Computed values

| Compound | Symmetry | System | measured | Method | Remark | Result |
|---|---|---|---|---|---|---|
| zincblende magnesium sulphide | - | - | a = 5.62 Å (zincblende) | DFT (PBEsol) | - | cell parameter a 5.654 angstrom |
| Mo₂Bi₂O₉ | P2₁/c | - | - | PBE+D3 | D3 may have made this false | cell parameter a 11.899 angstrom; cell length b 10.851 angstrom; lattice parameter c 16.863 angstrom; unit-cell angle β 134.65 degrees |
| hedenbergite (FeCaSi₂O₆) | - | - | - | vdW-DF-cx | - | m_spin(Fe) 3.38 μB |
| BiTeCl | P63mc | - | band gap = 0.7 eV (polar hexagonal layered, optical spectroscopy) | DFT (PBEsol) | - | calculated smallest valence-to-conduction band separation at the same k-point 1.26 eV |
| chalcopyrite ZnGeP2 | I-42d | on the r2SCAN structure | smallest direct gap = 2.34 eV (300 K, reflectance spectra) | PBE0 | - | calculated smallest valence-to-conduction band separation at the same k-point 2.69 eV |
| CdNa₂Ge₂Se₆ | Cc | - | - | DFT (PBEsol) | - | formation enthalpy -0.57 eV atom⁻¹ |
| ScGdS₃ | Pnma | - | a = 7.036, b = 9.457, c = 6.383 Å (diffraction, on the paper's own axes) | AM05 | - | cell parameter a 7.011 angstrom; cell length b 9.414 angstrom; lattice parameter c 6.325 angstrom |
| LuNi | Pnma | - | - | LAK | - | cell volume per atom 19.4 Å^3/atom |
| wolfram | Im3̄m | - | C44 = 151.4 GPa (cubic, single crystal, 293 K) | optB88-vdW | - | elastic tensor component C33 514 GPa; elastic tensor component C44 137 GPa; elastic tensor component C66 137 GPa |
| NaCl-type uranium mononitride | - | - | - | DFT (PBEsol) | - | magnetic moment per atom 0.56 μB/atom |
| cubic thallous iodide | - | - | TlI (Cmcm): formation enthalpy = -0.674 eV/atom (298 K) | HSE06+D3 | - | formation enthalpy -0.67 eV atom⁻¹ |
| Cr₂₃C₆ | Fm3̄m | - | volume = 10.41 Å³/atom (diffraction) | DFT (PBEsol) | - | cell volume per atom 9.8 Å^3/atom |
| hexagonal close-packed zinc metal | - | - | longitudinal speed of sound = 4.17 km/s (polycrystal, 293 K), transverse speed of sound = 2410 m/s (from measured elastic properties), Debye temperature = 310 K (calorimetric, low-temperature limit) | vdW-DF3-opt2 | - | longitudinal sound speed c_l 4.00 km/s; transverse sound velocity 2.28 km/s; characteristic Debye temperature Θ 287 K |
| Cs2HgSe2 | Pbam | - | optical gap = 3.0 eV (at an unstated temperature, by diffuse reflectance, on a powder) | HSE06, corrected for spin-orbit coupling | - | calculated smallest valence-to-conduction band separation at the same k-point 2.74 eV |
| MnRu₂Ge | Fm3̄m | - | - | rev-vdW-DF2 | - | cell volume per atom 13.3 Å^3/atom |
| trippkeite copper(II) metaarsenite | - | - | - | HSE06+D3 | - | calculated smallest valence-to-conduction band separation at the same k-point 3.84 eV |
| manganese selenophosphate | R3̄ | - | - | rVV10 | - | cell volume per atom 23.8 Å^3/atom |
| calcium magnesium silicide | Pnma | - | a = 7.476, b = 4.426, c = 8.301 Å (powder XRD, on the paper's own axes) | SCAN | - | cell parameter a 7.452 angstrom; cell length b 4.409 angstrom; lattice parameter c 8.236 angstrom |
| HgGdCsSe₃ | Cmcm | - | volume = 31.44 Å³/atom (153 K, diffraction) | DFT (r2SCAN) | - | cell volume per atom 32.5 Å^3/atom |
| orthorhombic trichromium dicarbide | - | - | shear modulus = 182 GPa (polycrystal, ultrasonic interferometry), Young's modulus = 370 GPa (orthorhombic), Poisson's ratio = 0.22 (orthorhombic) | BLYP | - | G (polycrystalline average) 142 GPa; isotropic Young's modulus 365 GPa; ν_iso 0.286; elastic tensor component C11 406 GPa; elastic tensor component C12 190 GPa; elastic tensor component C13 223 GPa |
| Heusler LiPd2Ge | Fm-3m | - | a = 6.01 Å (Heusler (L2_1A type), X-ray diffraction) | MS2 | - | cell parameter a 5.985 angstrom |
| Ga₄Pb₄GeS₁₂ | P4̄2₁c | - | band gap = 2.35 eV (tetragonal, approximate) | r2SCANh | - | calculated bandgap energy 3.26 eV |
| NdIr2 | Fd-3m | - | volume = 18.33 Å³/atom (diffraction) | optB86b-vdW | - | cell volume per atom 18.6 Å^3/atom |
| tetragonal sodium tetrathioantimonate | P4̄2₁c | - | - | optB86b-vdW | without LO-TO splitting | maximum zone-center phonon frequency (no LO-TO splitting) 373 1/cm |
| dithallium telluride | C2/c | - | volume = 32.68 Å³/atom (293 K, diffraction) | BEEF-vdW | - | cell volume per atom 38.1 Å^3/atom |
| alpha-germanium | - | - | highest zone-centre phonon = 300 cm⁻¹ (at room temperature, by Raman spectroscopy, on intrinsic Ge) | r2SCAN+D3 | without LO-TO splitting | maximum zone-center phonon frequency (no LO-TO splitting) 301 1/cm |
| alpha-ZrSi | Pnma | - | formation enthalpy = -37 kcal/mol (FeB type, 298 K) | optB86b-vdW | - | formation enthalpy -0.95 eV atom⁻¹ |
| MoBr3 | Pmmn | - | - | r2SCANh | in its own antiferromagnetic order | magnetic moment per atom 0.00 μB/atom |
| β′-AlTiNi₂ | - | - | - | DFT (PBE) | - | magnetic moment per atom 0.00 μB/atom |
| UB4 | P4/mbm | - | - | RPBE | in its own antiferromagnetic order | magnetic moment per atom 0.00 μB/atom |
| double perovskite WCoBa₂O₆ | - | - | saturation moment per atom = 0.21 μB (in a saturating field, 1.6 K, pulsed-field magnetization) | r2SCAN+D4 | in its own antiferromagnetic order | magnetic moment per atom 0.00 μB/atom |
| Li3Al2 | R-3m | - | - | MS2 | - | formation enthalpy -0.21 eV atom⁻¹ |